Calculated properties

ZnCr2O4 in Fd-3m
functional: r2SCAN+U
per-axis rms displacement of Zn atoms from equilibrium at 0 K: 0.039 Å
per-axis rms displacement of Cr atoms from equilibrium at 0 K: 0.035 Å
per-axis rms displacement of O atoms from equilibrium at 0 K: 0.049 Å

MgCdO2 in R3m, no. 160
functional: r²SCAN
powder SHG coefficient: 18.7 pm/V
max. d_SHG (all polarizations parallel): 26.7 pm/V
Miller δ: 0.701 pm/V

niobium(IV) oxide (NbO2) in C2, no. 5, at a temperature of 600 K
functional: r²SCAN
upper cut-off frequency enclosing 50% of the integrated spectral thermal conductivity κ(ω) for 100 nm grains: 84 cm⁻¹
upper cut-off frequency enclosing 90% of the integrated spectral thermal conductivity κ(ω) for 100 nm grains: 269 cm⁻¹

C12H24Cl2CuMn2N4O8 in P-1, no. 2
functional: r2SCAN+rVV10
c_v at 298 K: 0.896 kJ/(kg K)

PrY3S6 in P21/m, no. 11, at a temperature of 600 K
functional: r²SCAN
third- to second-order force ratio F_3/F_2 in percent at classical thermal displacements: 24
four-phonon percentage of the total scattering rate of heat-carrying phonons: 8
tunnelling contribution as a percentage of thermal conductivity: 17

aluminum orthoniobate (AlNbO4) in P2/c, no. 13
functional: r²SCAN
F_vib including zero-point energy at 50 K: 80 meV atom⁻¹
F_vib including zero-point energy at 100 K: 79 meV atom⁻¹
F_vib including zero-point energy at 200 K: 74 meV atom⁻¹
F_vib including zero-point energy at 298 K: 63 meV atom⁻¹
F_vib including zero-point energy at 600 K: -6 meV atom⁻¹
F_vib including zero-point energy at 1000 K: -150 meV atom⁻¹

Hf3ZrO8 in P1, no. 1
functional: r²SCAN
maximum polar-mode LO frequency ω_LO: 790 cm⁻¹

Ba2Sr2Bi2S in I4/mmm, no. 139
functional: HSE06 with spin–orbit coupling
carrier concentration n = p in the undoped material at 300 K: 6.3e+13 cm^-3
carrier concentration n = p in the undoped material at 600 K: 7.2e+16 cm^-3
carrier concentration n = p in the undoped material at 900 K: 1.1e+18 cm^-3

wolframite indium orthotantalate
functional: r²SCAN
pressure dependence ∂ν_i/∂P of the highest-frequency vibration: 4.8 cm-1/GPa
Grüneisen constant of the highest-frequency vibration: 1.11
lowest Grüneisen parameter among modes from 50 cm-1 upward: -1.62
B_0: 190 GPa
expt.: bulk modulus 179 GPa (powder, X-ray diffraction under pressure)

B2 strontium monoxide
functional: r²SCAN
pressure dependence ∂ν_i/∂P of the highest-frequency vibration: 9.5 cm-1/GPa
Grüneisen constant of the highest-frequency vibration: 7.60
lowest Grüneisen parameter among modes from 50 cm-1 upward: 7.6
B_0: 102 GPa
expt.: SrO (halite, Fm-3m): bulk modulus 91 GPa (298 K, isothermal)

potassium hexanitroruthenate(II) (K4Ru(NO2)6) in R-3, no. 148, CB electrons
functional: r2SCAN with spin–orbit coupling
remark: The electrons are so heavy that they may hop rather than move in bands, which the calculation assumes
thermopower at 300 K for a doping level of 1e+18 cm⁻³: -763 uV/K
thermopower at 300 K for a doping level of 1e+19 cm⁻³: -564 uV/K
thermopower at 300 K for a doping level of 1e+20 cm⁻³: -366 uV/K
thermopower at 300 K for a doping level of 1e+21 cm⁻³: -174 uV/K

Cs2Po in Fm-3m, no. 225
functional: r2SCAN+rVV10
Cs-projected mean phonon frequency: 48 cm⁻¹
Po-projected mean phonon frequency: 48 cm⁻¹

Ba3P14 in P21/c, no. 14, at a temperature of 600 K
functional: r²SCAN
third- to second-order force ratio F_3/F_2 in percent at classical thermal displacements: 24
four-phonon percentage of the total scattering rate of heat-carrying phonons: 15
tunnelling contribution as a percentage of thermal conductivity: 42

CsGaHP3O10 in C2, no. 5
functional: HSE
electronic dielectric constant: 2.36
RI: 1.54
linear birefringence: 0.024
electronic zero-frequency reflectivity R(0): 0.045
electronic polarizability α_e: 17.1 Å³ per formula unit

tetragonal potassium chlorostannate
functional: HSE
electronic dielectric constant: 2.79
RI: 1.67
linear birefringence: 0.005
electronic zero-frequency reflectivity R(0): 0.063
electronic polarizability α_e: 21.5 Å³ per formula unit
expt.: K2SnCl6 (I1_1 type, Fm-3m): refractive index 1.6574 (at 589 nm)

ZnGeAsP in Cc, no. 9
functional: r²SCAN
position of the strongest infrared absorption band: 341 cm⁻¹
intensity of the strongest IR band: 142 km/mol
IR intensity summed over all modes: 785 km/mol
maximum polar-mode LO frequency ω_LO: 385 cm⁻¹